Benchmark for hR6-CaSi2

Formation energy. Calculations give -0.424 eV/atom with GGA-PBEsol, -0.339 eV/atom with LAK, -0.431 eV/atom with r²SCAN, -0.416 eV/atom with vdW-DF, -0.365 eV/atom with revPBE, -0.462 eV/atom with DFT-LDA, -0.391 eV/atom with SevenNet-0 (machine-learned potential), -0.386 eV/atom with GGA-PBE, -0.444 eV/atom with r2SCAN+rVV10, -0.374 eV/atom with PET-OMat-S (machine-learned potential), -0.387 eV/atom with MACE-MPA-0 (machine-learned potential) and -0.418 eV/atom with PET-MAD-S 1.6 (machine-learned potential). Measurements give -113.4 kJ/mol, or -0.3918 eV/atom (formation enthalpy, 6-layer polytype, powder, 298 K, Knudsen effusion mass spectrometry and microbalance).

Resistivity at 300 K. Calculations give 26.77 μΩ cm with r²SCAN. Experiment gives 56 μΩ cm (6-layer polytype, single crystal, 295 K) and 63 μΩ cm (6-layer polytype, single crystal, 295 K).

Lattice constant c. Calculations give 30.38 Å with r²SCAN, 29.84 Å with GGA-PBEsol and 30.35 Å with GGA-PBE. In the lab it is 30.5 Å (CaSi2 type).

Lattice constant a. Calculations give 3.869 Å with r²SCAN, 3.878 Å with GGA-PBE and 3.853 Å with GGA-PBEsol. Experiment gives 3.855 Å (C12), 3.856 Å (6R polytype, hexagonal setting, powder X-ray diffraction with LaB6 standard), 3.89 Å (C12) and 3.856 Å (6R polytype, hexagonal setting, powder X-ray diffraction with LaB6 standard).

Highest zone-center phonon (calculated without LO-TO splitting). Calculations give 449 cm⁻¹ with r²SCAN. Experiment gives 415 cm⁻¹ (layered Zintl phase, powder, Raman spectroscopy).

Band gap. Calculations give 0.00 eV with RPBE, 0.00 eV with PBE+D3(BJ), 0.00 eV with mBEEF, 0.00 eV with TPSS, 0.00 eV with DFT-LDA, 0.00 eV with rVV10, 0.00 eV with HSE, 0.00 eV with PBE+D3, 0.00 eV with vdW-DF, 0.00 eV with GGA-PBEsol, 0.00 eV with r²SCAN, 0.00 eV with PW91, 0.00 eV with r2SCAN+D4 and 0.00 eV with GGA-PBE. Experiment gives 0 eV (6-layer polytype, metallic, no gap).

Density. Calculations give 2.499 g/cm³ with GGA-PBEsol, 2.44 g/cm³ with r²SCAN, 2.46 g/cm³ with r2SCAN+rVV10 and 2.425 g/cm³ with GGA-PBE. Measurements give 2.5 g/cm³ (C12) and 2.456 g/cm³ (hexagonal).